At the DFT (PBE) level, Zr substituting for Hf (site 2 of 2) in Hf2GeSiO8 (space group C2) (1 in 4) shows a lattice constant a of 6.832 Å, a lattice constant b of 10.61 Å, a lattice constant c of 4.831 Å, a mean distance from the doped site to its 8 nearest neighbours of 2.228 Å and a change in volume per atom of 0.287 %.
According to PBE+D3(BJ), bismuth(III) telluride (Bi$_{2}$Te$_{3}$) (space group R-3m) has a lattice constant a of 4.387 Å, a lattice constant c of 30.20 Å, a density of 7.923 g/cm³, a mean distance to the nearest neighbour of 3.104 Å and a mean spacing of the layers of 10.07 Å. As measured, Bi2Te3 (R-3m) has a = 4.35 Å and a density of 7.86 g/cm³ (trigonal).
At the DFT (PBEsol) level, magnesium tungsten oxide (MgWO$_{4}$) (space group I4$_{1}$/amd) shows a lattice constant a of 6.736 Å, a lattice constant c of 6.710 Å, a density of 5.937 g/cm³, a mean distance to the nearest neighbour of 1.828 Å and a shortest distance between two atoms of 1.788 Å. When MgWO4 (P2/c) is measured, the density is 6.89 g/cm³.
At the DFT (PBE) level, a substitutional P impurity at the As site (P$_{\mathrm{As}}$) in zinc-blende indium(III) arsenide (1 out of 16) shows a lattice constant a of 6.176 Å, a mean distance from the doped site to its 4 nearest neighbours of 2.606 Å and a change in volume per atom of -0.699 %.
At the DFT (PBE) level, a substitutional Fe impurity at the Ni site (Fe$_{\mathrm{Ni}}$) in PdNiSi (space group P31m) (1 out of 9) shows a lattice constant a of 6.129 Å, a lattice constant c of 3.555 Å, a mean distance from the doped site to its 4 nearest neighbours of 2.331 Å and a change in volume per atom of 0.325 %.
At the DFT (PBEsol) level, ordered Sn$_{0.5}$Ge$_{0.25}$Si$_{0.25}$O$_{2}$ (space group Pm) shows a lattice constant a of 4.502 Å, a lattice constant b of 3.015 Å, a lattice constant c of 9.170 Å, a density of 6.218 g/cm³, a mean distance to the nearest neighbour of 1.901 Å and a β of the conventional cell of 90.46 °.
According to DFT (PBE), a substitutional Cu impurity at the Co site (Cu$_{\mathrm{Co}}$) in fluorite-type cobalt disilicide (1 out of 8) has a lattice constant a of 5.381 Å, a mean distance from the doped site to its 8 nearest neighbours of 2.403 Å and a change in volume per atom of 1.225 %.
According to DFT (PBEsol), a substitutional Ge impurity at the As site (Ge$_{\mathrm{As}}$) in lutetium arsenate (LuAsO$_{4}$) (space group I4$_{1}$/amd) (1 out of 8) has a lattice constant a of 6.959 Å, a lattice constant c of 6.239 Å, a mean distance from the doped site to its 4 nearest neighbours of 1.757 Å and a change in volume per atom of 0.344 %.
At the PBE+D3(BJ) level, selenium (Se) (space group C2) shows a lattice constant a of 7.042 Å, a lattice constant b of 4.070 Å, a lattice constant c of 5.128 Å, a density of 5.354 g/cm³, a mean distance to the nearest neighbour of 2.441 Å and a mean distance from Se to its 2 nearest neighbours of 2.441 Å. Experimentally, Se (gray (metallic), hexagonal, P3121) has a density of 4.81 g/cm³ (293 K).
According to DFT (PBEsol), triiron aluminide (Fe$_{3}$Al) (space group Fm-3m) has a lattice constant a of 5.662 Å, a density of 7.120 g/cm³, a mean distance to the nearest neighbour of 2.452 Å and a shortest distance between two atoms of 2.452 Å. Measurements on it find a = 5.792 Å (BiF3 type (D03)) and a density of 6720 kg/m³ (DO3, nominal Fe3Al, alloy listed with about 2.5 wt% Cr and 1 wt% Nb).
According to r2SCAN meta-GGA, NaSnSb (space group P63mc) has a lattice constant a of 4.323 Å and a lattice constant c of 11.79 Å.
At the DFT (PBE) level, TaSiC2 (space group P63mc) shows a lattice constant a of 3.227 Å, a lattice constant c of 11.07 Å, a density of 7.756 g/cm³, a mean distance to the nearest neighbour of 1.971 Å and a shortest distance between two atoms of 1.931 Å.
According to r2SCAN+D3(BJ), InSb$_{3}$Te$_{6}$ (space group R3m) has a lattice constant a of 4.279 Å and a lattice constant c of 61.16 Å.
At the DFT (PBEsol) level, CdHg2S3 (space group P3m1) shows a lattice constant a of 4.154 Å and a lattice constant c of 10.15 Å.
According to r2SCAN meta-GGA, AlGa$_{2}$As$_{3}$ (space group Cmc2$_{1}$) has a lattice constant a of 11.99 Å, a lattice constant b of 6.922 Å, a lattice constant c of 6.590 Å, a density of 4.749 g/cm³, a mean distance to the nearest neighbour of 2.452 Å and a shortest distance between two atoms of 2.452 Å.
According to DFT (PBE), B$_{2}$NP (space group Cm) has a lattice constant a of 15.00 Å, a lattice constant b of 2.907 Å and a lattice constant c of 5.076 Å.
According to DFT (PBE), a (0001) thin film of niobium disilicide (NbSi$_{2}$) (around 13 Å in thickness) has a lattice constant a of 4.812 Å, a lattice constant b of 8.335 Å, a mean distance to the nearest neighbour of 2.584 Å and a height between the outermost atoms of 11.09 Å.
At the r2SCAN meta-GGA level, a substitutional Sb impurity at the Sn site (Sb$_{\mathrm{Sn}}$) in Cu$_{3}$Sn (space group P6$_{3}$/mmc) (1 out of 6) shows a lattice constant a of 5.537 Å, a lattice constant c of 4.264 Å, a mean distance from the doped site to its 12 nearest neighbours of 2.764 Å and a change in volume per atom of 0.512 %.
At the DFT (PBEsol) level, silicon-II shows a lattice constant a of 4.811 Å, a lattice constant c of 2.594 Å, a density of 3.107 g/cm³, a mean distance to the nearest neighbour of 2.491 Å and a mean distance from Si to its 6 nearest neighbours of 2.526 Å. Experimentally, Si (cubic, Fd-3m) has a density of 2.33 g/cm³ (298 K).
According to DFT (PBEsol), IrPtSi$_{2}$ (space group P2$_{1}$/m) has a lattice constant a of 5.419 Å, a lattice constant b of 3.548 Å, a lattice constant c of 6.031 Å, a density of 12.70 g/cm³, a mean distance to the nearest neighbour of 2.405 Å and a β of the conventional cell of 90.65 °.
According to r2SCAN meta-GGA, Ga$_{2}$AlSb$_{3}$ (space group P3m1) has a lattice constant a of 4.352 Å and a lattice constant c of 10.64 Å.
According to DFT (PBEsol), Rb2CdCl4 (space group I4/mmm) has a lattice constant a of 5.179 Å, a lattice constant c of 16.00 Å, a density of 3.289 g/cm³, a mean distance to the nearest neighbour of 2.757 Å and a shortest distance between two atoms of 2.569 Å. Experimentally, it has a = 5.195, c = 16.13 Å (single crystal, 295 K, single-crystal X-ray diffraction).
According to rev-vdW-DF2, a substitutional I impurity at the Te site (I$_{\mathrm{Te}}$) (site 5 of 7) in GeBi$_{2}$Sb$_{2}$Te$_{7}$ (space group P3m1) (1 out of 21) has a lattice constant a of 4.394 Å, a lattice constant c of 23.45 Å, a mean distance from the doped site to its 6 nearest neighbours of 3.297 Å and a change in volume per atom of 1.056 %.
At the DFT (PBE) level, lithium sulphide (Li$_{2}$S) (space group Immm) ((110) biaxial strain, ε$_{∥}$ = +3.6%) shows a lattice constant a of 3.995 Å, a lattice constant b of 4.177 Å and a lattice constant c of 5.907 Å.